First-principles data

Task: estimate the MACE-MPA-0 (machine-learned potential) result for Sc3TiNiPt (Pmma) (2 + 2 superlattice).
Answer: average volume per atom 18.0 A^3/atom

Task: estimate the GGA-PBEsol result for 2H-ZnS.
Answer: average volume per atom 19.3 A^3/atom
Measurements on ZnS (P63mc) find a volume of 19.81 Å³/atom (diffraction).

Task: estimate the GGA-PBEsol result for InGa3PNAs2 (No. 25) (1/1 SL).
Answer: average volume per atom 19.9 A^3/atom

Q: What does GGA-PBEsol give for LaYRh2In4 (C2/m) (2 + 2 superlattice)?
A: The average volume per atom is 21.8 A^3/atom.

Q: What does HSEsol+SOC give for MoPt2-type VPt2?
A: The average volume per atom is 13.9 A^3/atom.
In experiments on it, the volume is 14.39 Å³/atom (diffraction).

Task: estimate the GGA-PBEsol result for FeCoPt6 (R-3m) (2 + 2 superlattice).
Answer: average volume per atom 14.2 A^3/atom

Task: estimate the r²SCAN result for ScAlTe2 (No. 164) (4/4 SL).
Answer: average volume per atom 25.9 A^3/atom

Q: What does r²SCAN give for hcp Sn?
A: The average volume per atom is 27.0 A^3/atom.
In experiments on Sn (I41/amd), the volume is 27.06 Å³/atom (298 K, diffraction).

Q: What does PET-OMat-S+D3(BJ) (machine-learned potential) give for LiTlBr2Cl2 (Cm) (1 + 1 superlattice)?
A: The average volume per atom is 26.0 A^3/atom.

Q: What does PET-OMat-S (machine-learned potential) give for MnCu2Ag2ZnAl2 (No. 123) (2/2 SL)?
A: The average volume per atom is 14.7 A^3/atom.

Q: What does GGA-PBEsol give for Cu2GeS3 (Imm2)?
A: The average volume per atom is 18.0 A^3/atom.

Q: What does GGA-PBEsol give for Zr2Mn2GaGeC2 (No. 187) (1/1 SL)?
A: The average volume per atom is 13.4 A^3/atom.

Q: What does r²SCAN give for TiAuGeSi (No. 129)?
A: The average volume per atom is 16.2 A^3/atom.

Q: What does GGA-PBEsol give for Pt2B (No. 58)?
A: The average volume per atom is 12.9 A^3/atom.

Q: What does HSE give for 4H-GeC?
A: The average volume per atom is 11.8 A^3/atom.

Q: What does r²SCAN give for ordered AgAl0.5In0.5Se2 (No. 4) (2/2 SL)?
A: The average volume per atom is 26.5 A^3/atom.

Task: estimate the HSE result for AgInTe2 (No. 31).
Answer: average volume per atom 34.5 A^3/atom
Experimentally, AgInTe2 (I-42d) has a volume of 33.02 Å³/atom (diffraction).

Q: What does r2SCAN+D3(BJ)+SOC give for PdTe2 (P-3m1)?
A: The average volume per atom is 24.5 A^3/atom.
When PdTe2 (P-3m1) is measured, the volume is 23.90 Å³/atom (113 K, diffraction).

Q: What does PET-MAD-S 1.6 (machine-learned potential) give for ordered AlAs0.5P0.5 (No. 164) (2/2 SL)?
A: The average volume per atom is 17.1 A^3/atom.

Q: What does r²SCAN give for Ta2NiRh (No. 25) (1/1 SL)?
A: The average volume per atom is 15.0 A^3/atom.

Task: estimate the LDA result for HfNbSe2Te2 (No. 156).
Answer: average volume per atom 23.9 A^3/atom

Task: estimate the SevenNet-0 (machine-learned potential) result for ordered TiFeNiGa0.5Al0.5 (No. 115).
Answer: average volume per atom 12.6 A^3/atom

Q: What does HSE give for ordered Pd2AgZn0.5Hg0.5 (No. 123) (1/1 SL) (remark: doubtful: it relaxed to a cell whose proportions differ from the given one's by over 8%)?
A: The average volume per atom is 16.2 A^3/atom.

Task: estimate the r2SCAN+SOC result for YSi3 (No. 63).
Answer: average volume per atom 19.0 A^3/atom

Task: estimate the r²SCAN result for Ag3Sn (No. 44).
Answer: average volume per atom 19.0 A^3/atom
When Ag3Sn (Pmmn) is measured, the volume is 18.49 Å³/atom (diffraction).

Task: estimate the PET-MAD-S 1.6+D3(BJ) (machine-learned potential) result for Sr2AuBi (No. 225).
Answer: average volume per atom 30.9 A^3/atom

Task: estimate the optB88-vdW result for 1T-PtSe2.
Answer: average volume per atom 22.2 A^3/atom
In experiments on it, the volume is 20.18 Å³/atom (diffraction).

Q: What does LDA give for TaPtSe4 (No. 164) (1/1 SL)?
A: The average volume per atom is 20.7 A^3/atom.

Q: What does GGA-PBEsol give for MgZnSbN3 (No. 8) (1/1 SL)?
A: The average volume per atom is 13.2 A^3/atom.

Task: estimate the SOGGA result for AgIn3SbAsSe2 (No. 25) (1/1 SL).
Answer: average volume per atom 29.0 A^3/atom

Q: What does EAM (force field) give for Co3Pt (No. 139)?
A: The average volume per atom is 11.9 A^3/atom.

Q: What does GGA-PBEsol give for GdInO3 (No. 156) (1/1 SL)?
A: The average volume per atom is 13.1 A^3/atom.
Experiment gives GdInO3 (P63cm) a volume of 14.27 Å³/atom (273 K, diffraction).